Calculated properties

A thin (10-10)-oriented layer of ZnS (about 13 Å thick, with Te for the outermost S) was studied in DFT-PBE, where its calculated minimum direct band gap equals 0.761 eV.
Within HSE06@PBE, Ga2S2Se [Cc] is found to have a calculated minimum direct band gap of 2.064 eV.
When bulk InSe (rhombohedral, R3m) is measured, the smallest direct gap is 1.35 eV. A 2D sheet of rhombohedral InSe [R3m] (1 layer) was studied in HSE03, where its calculated minimum direct band gap equals 2.355 eV.
In the lab, GaTe (C2/m) shows a band gap of 1.67 eV (nanostructure, 4 layers, room-temperature photoluminescence peak). Within PBE+rVV10L, a 2D sheet of monoclinic GaTe (2 layers) is found to have a calculated minimum direct band gap of 1.246 eV.
Within DFT-HSE06, the (1 1 0) surface plane of cubic RbNaTiF6 [F-43m] (9.0 Å film) is found to have a calculated minimum direct band gap of 6.328 eV.
Experimentally, bulk GaN (hexagonal, P63mc) has a band gap of 3.4 eV. The (10-10) surface plane of wurtzite GaN (8.3 Å film) was studied in HSE06@PBE, where its calculated minimum direct band gap equals 2.863 eV.
The (0 0 1) surface plane of monoclinic KSbO2 [C2/c] (6.9 Å film) was studied in DFT-HSE06, where its calculated minimum direct band gap equals 2.961 eV.
The (11-20) surface plane of trigonal AuGaTe2 [P3m1] (4.4 Å film) was studied in DFT-PBEsol, where its calculated minimum direct band gap equals 1.874 eV.
The (11-20) surface of InAlNSb [R3m] (3.9 Å film) was studied in DFT-PBE, where its calculated minimum direct band gap equals 1.549 eV.
Within DFT-PBE, the (11-20) surface plane of rhombohedral Li2NbBiO6 [R-3] (7.8 Å film) is found to have a calculated minimum direct band gap of 1.100 eV.
Experimentally, bulk SiO2 (P42/mnm) has an optical gap of 8.75 eV (single crystal, 290 K, optical absorption threshold). Within DFT (LDA), the (1 0 0) surface plane of orthorhombic SiO2 [Pna21] (10.2 Å film) is found to have a calculated minimum direct band gap of 2.255 eV.
The (1 1 0) surface plane of monoclinic CuP2 [P21/c] (3.5 Å film) was studied in r2SCAN+D3(BJ), where its calculated minimum direct band gap equals 0.569 eV.
A 2D sheet of hexagonal WSeTe [P63mc] (3 layers) was studied in HSE06@PBE (remark: doubtful: the step to a band edge, which was taken from another method's bands, may not hold here), where its calculated minimum direct band gap equals 0.720 eV.
The (11-20) surface plane of rhombohedral CsBiF6 [R-3] (8.0 Å film) was studied in HSE06@PBE, where its calculated minimum direct band gap equals 5.583 eV.
The (11-20) surface plane of rhombohedral Ga2NAs [R3m] (5.4 Å film) was studied in PBEsol+D3, where its calculated minimum direct band gap equals 0.581 eV.
Within PBEsol+D3(BJ), a sheet of Bi2Sb4Se3Te6 [C2/m] (2 layers) is found to have a calculated minimum direct band gap of 0.521 eV.
A sheet of InGaSSe [R3m] (1 layer) was studied in HSE06@PBE, where its calculated minimum direct band gap equals 2.759 eV.
Within DFT (LDA), the (1 0 0) surface plane of tetragonal LiBGeO4 [I-4] (4.6 Å film) is found to have a calculated minimum direct band gap of 3.716 eV.
The (11-20) surface plane of rhombohedral Mg4AlSb [R-3m] (4.7 Å film) was studied in DFT-PBEsol, where its calculated minimum direct band gap equals 0.591 eV.
In the lab, bulk W0.5Mo0.5S2 (alloy, P63/mmc) shows a smallest direct gap of 1.86 eV (300 K, A exciton transition energy, exciton binding not added). Within PBE0@PBE, a 2D sheet of orthorhombic ordered W0.5Mo0.5S2 [Pmma] (2 layers) is found to have a calculated minimum direct band gap of 2.864 eV.
monoclinic ScSbSTe2 [Cm] was studied in HSEsol (remark: doubtful: the step to a band edge, which was taken from another method's bands, may not hold here), where its calculated minimum direct band gap equals 0.689 eV.
Experiment gives bulk NaI (Fm-3m) a band gap of 5.9 eV (300 K, Tl-activated scintillator). The (1 1 0) surface plane of NaCl-type NaI (6.8 Å film) was studied in DFT-PBEsol, where its calculated minimum direct band gap equals 2.971 eV.
Within PBE+rVV10L, the (11-20) surface of hexagonal-diamond Ge [P63/mmc] (4.0 Å film, hydrogen-capped) is found to have a calculated minimum direct band gap of 2.979 eV.
The (0 1 0) surface plane of monoclinic ordered In0.5Sc0.25Al0.25N [Cm] (5.2 Å film) was studied in HSEsol, where its calculated minimum direct band gap equals 1.701 eV.